First-principles data

diamond-cubic germanium (#227), (111) surface plane, film thickness: 9.8 Å, termination: H by PBEsol -> γ (relative to bulk and molecular H₂) 0.311 J m-2
Ni₄TiSiO₈ (#216) by HSE06 -> calculated VBM–CBM gap 4.2 eV
stannic sulfide (SnS₂), Se-on-S substitution in a sheet, 1-in-24 replacement by PBE -> calculated widest DOS gap near the Fermi level E_F 1.506 eV, calculated E_gap (HOMO-LUMO) 1.506 eV
wurtzite indium mononitride, Ga-on-In substitution, 1-in-18 replacement by LDA (remark: doubtful: it includes the strain energy of another functional's geometry) -> substitution energy -0.9 eV
Si3GeO8 (C2) by rigid-ion Morse (force field) -> volume 14 Å^3/atom
B₂CTe (#156), nanosheet, 1-layer-thick film by PET-MAD-S 1.6 (machine-learned potential) (remark: doubtful: it includes the strain energy of another functional's geometry) -> heat of formation 0.7 eV per atom
fluorite-type barium dichloride, K-on-Ba substitution, x_K = 12.5% by r2SCAN -> lattice parameter a 7.342 Å, average distance from the dopant site to its 8 nearest neighbors 3.241 Å, change in cell volume per atom 0.333 %
PbCdTe₂ (#166), (101̄0) surface plane, thickness t = 3.9 Å by r2SCAN -> CBM depth below vacuum 4.0 eV
Ta₂NbN₃ (#190), (101̄0) surface plane, thickness t = 4.5 Å by PET-OMat-S (machine-learned potential) -> surface energy γ 2.7 J m-2
Al₄As₃P (#215) by r2SCAN -> volume 22 Å^3/atom
B2 nickel monoaluminide (#221), (110) surface plane, thickness t = 14.3 Å by PBEsol -> electron work function 4.8 eV; vs expt.: work function = 4.8 eV (single crystal, (110) face)
potassium iodide (KI) (#225), (001) surface plane, thickness t = 14.0 Å by HSE06@PBE -> calculated minimum direct band gap 4.943 eV; vs expt.: bulk KI (rocksalt, Fm-3m): band gap = 6.3 eV (80 K, direct, Γ15(3/2)-Γ1 interband threshold, optical absorption)
TiTaGe₂Si₂ (#5), In-on-Si substitution (10-fold site), x_In = 25% by r2SCAN -> density of states within about 0.4 eV of the Fermi energy 0.281 states/eV per atom
Al₂InGaTeSe₃, nanosheet by PBEsol+D3(BJ) (remark: doubtful) -> E_vac − E_VBM 5.8 eV
BiSbAs₂O₈ (#6) by r2SCAN+D4 -> heat of formation -1.4 eV per atom
MgZnO₂ (#31), (100) surface plane, thickness t = 4.9 Å by PET-MAD-S 1.6 (machine-learned potential) -> surface energy γ 1.4 J m-2
WMoC (#14) by PET-MAD-S 1.6 (machine-learned potential) -> min. optical phonon freq. at Γ (imag. as negative) 96.51 cm-1
ZnHgSeTe (R3m), (11-20) surface, 4.3 Å film by r2SCAN -> CBM depth below vacuum 3.6 eV
FeB-type TiSi (Pnma) by PBEsol -> heat of formation -0.9 eV per atom; vs expt.: formation enthalpy = -159 kJ/mol, or -0.824 eV/atom
Ni₂GeSi (#4), (100) surface plane, thickness t = 13.6 Å by RPBE -> electron work function 4.3 eV
Sc₃AlO₆ (#146) by PBE -> theoretical density 3.881 g/cm3, mean nearest-neighbor separation 1.991 Å, lattice parameter a 5.231 Å, lattice constant c 13.96 Å, average distance from Sc to its 6 nearest neighbors 2.137 Å
lead zirconate titanate 50/50 (Pb₂ZrTiO₆) (#38), (010) surface plane, thickness t = 16.1 Å by LDA -> E_vac − E_VBM 5.5 eV
Sc₃In₂N₅ (#12) by SevenNet-l3i5 (machine-learned potential) -> min. optical phonon freq. at Γ (imag. as negative) 111.2 cm-1
NaBiSSe (#31), (100) surface plane, thickness t = 8.4 Å by PBE0@PBE -> CBM depth below vacuum 3.5 eV